First-principles data

Th3AsSe2 (C2/c) was studied in r²SCAN+rVV10, where its cell volume per atom equals 26.3 Å³ per atom.

sodium monoxide (Fm-3m) (spin polarisation off) was studied in r2SCAN, where its ρ equals 2.48 g/cm³ and its E_coh equals 3.02 eV/atom. In the lab, Na2O (Fm-3m) shows a density of 2.395 g/cm³ and a cohesive energy of 210.8 kcal/mol, or 3.047 eV per atom (atomization energy per formula unit).

Ba2Sr(BO3)2 (C2/m) was studied in an estimate of Eu²⁺'s light (r²SCAN+U ΔSCF and a learned potential's force constants), where its estimated ΔE_Stokes(Eu²⁺) equals 0.54 eV and its estimated Eu²⁺ emission bandwidth at 300 K equals 322 meV.

A (0001)-oriented surface of Rb6PdGe2 (R-3m) was studied in PBEsol, where its surface formation energy equals 0.14 J/m².

Within HSE06, AgZn2InTe4 (I-42m) is found to have a HSE06 hole complexity factor of 0.8, a smallest principal hole effective mass (HSE06) of 0.41 m_0, a largest eigenvalue of the HSE06 hole effective mass tensor of 0.52 m_0, a HSE06 minimum direct VB1–VB2 splitting near the VBM of 0.06 eV, an assured HSE06 complexity factor for holes of 0.8 and an assured DOS mass m_d* for holes from HSE06 of 0.39 m_0.

FeSi-type rhodium monogermanide was studied in r2SCAN, where its modulus of rigidity (G) equals 52 GPa and its modulus of elasticity in tension equals 133 GPa.

A neutral zinc-site vacancy in GdPtZn2 (Cmcm) was studied in r2SCAN, where its net magnetic moment of the vacancy supercell relative to the pristine supercell equals 0.01 μB.

La4F (P-43m) (spin polarisation off) was studied in r2SCAN, where its formation energy per atom equals -1.03 eV/atom.

Within r2SCAN, a (211)-oriented surface of Nb4CoSi (P4/mcc) (remark: on (211), next to Co and Nb) is found to have an E_ads(dissociated N2, adjacent fragments, r2SCAN) of -4.05 eV.

Pr2Pt3 (Cmce) was studied in r2SCAN (remark: 4f moments left out), where its magnetic moment equals 0.00 μ_B/atom.

Within r2SCAN, a (100)-oriented surface of Mg2Au (Pnma) is found to have a surface formation energy of 0.94 J/m².

Within r2SCAN, a (010)-oriented surface of SrIrIn2 (Cmcm) is found to have a surface formation energy of 0.73 J/m².

A (0001)-oriented surface of TlSnTe2 (P-3m1) was studied in r²SCAN+rVV10, where its surface formation energy equals 0.30 J/m².

Interstitial copper in CoNi2 (Immm) was studied in r2SCAN (remark: with one Ni atom pushed out of its site), where its relaxation volume Ω_rel of an interstitial copper atom equals 20.3 Å^3.

A neutral Ge vacancy in Na2MgGeO4 (I-4) (Ge-rich) was studied in r2SCAN, where its formation enthalpy equals 10.66 eV.

A (110)-oriented surface of V2RuGe (F-43m) was studied in r2SCAN, where its E_vac − E_F equals 4.51 eV.

Within r²SCAN+D4, Ag2SeCl6 (R-3) is found to have a modulus of rigidity (G) of 9 GPa and a modulus of elasticity in tension of 23 GPa.

A (010)-oriented surface of Sc16WMo7O48 (Fmmm) was studied in r2SCAN, where its surface formation energy equals 0.91 J/m².

Within r2SCAN, W15CrRh48 (Fmm2) is found to have a ρ of 14.34 g/cm³, an energy relative to competing phases of 0 meV per atom, an E_coh of 6.27 eV/atom and a total DOS at the Fermi energy of 0.76 per eV per atom.

In4Se3 (Pnnm) was studied in r²SCAN+rVV10, where its cell volume per atom equals 27.7 Å³ per atom.

The (11-23) surface of Sr2Rh3Zn (R-3m) was studied in r2SCAN, where its E_vac − E_F equals 3.05 eV.

Within r²SCAN+rVV10, a (010)-oriented surface of MgIn2GeN4 (Pc) is found to have an ionization energy (IE) calculated with a semilocal XC functional of 5.37 eV and a semilocal EA of 3.86 eV.

La5AgTe4 (Immm) was studied in r²SCAN+rVV10, where its modulus of rigidity (G) equals 25 GPa and its modulus of elasticity in tension equals 67 GPa.

ordered Hf0.5Zr0.5Tc (Fm-3m) was studied in r²SCAN+rVV10, where its formation energy per atom equals -0.45 eV/atom.

The (11-20) surface of Hf5CSb3 (P63/mcm) was studied in r2SCAN, where its surface formation energy equals 1.08 J/m².

Within RPBE, Sc20O19 (I4/m) is found to have an E_ads(C) from RPBE of -0.58 eV.

Within r2SCAN, Ba2AgScO4 (P4/mmm) is found to have a cell volume per atom of 17.9 Å³ per atom.

Within r2SCAN, CaGd2Te4 (P2/m) is found to have a maximum on-site magnetic moment of 7.03 μB, a spontaneous magnetization of 0.00 T and a magnetic energy difference ΔE = E_other − E_FM (lowest-energy other order) of -1 meV per magnetic atom.

MgSn(SO4)3 (R3c) was studied in r²SCANh, where its cell volume per atom equals 13.8 Å³ per atom.

Within AMSET in r²SCAN with spin-orbit coupling, orthorhombic BiSbSe3 (temperature: 300, carriers: electrons, doping: 19) is found to have an n-type carrier mobility at 300 K computed with AMSET of 28 cm² V⁻¹ s⁻¹, an n-type Seebeck coefficient S (10¹⁹ cm⁻³, 300 K, AMSET) of -282 μV K⁻¹ and an n-type PF_max at 300 K calculated with AMSET of 14.2 μW/(cm K²).

Within r2SCAN, the (10-10) surface of Y3Mg (P63/mmc) is found to have a surface formation energy of 0.94 J/m².

Within r2SCAN, ordered Mg0.5Hg0.5S (P-4m2) (remark: no self-trapped carrier was found) is found to have a hole self-trapping energy of 0.00 eV.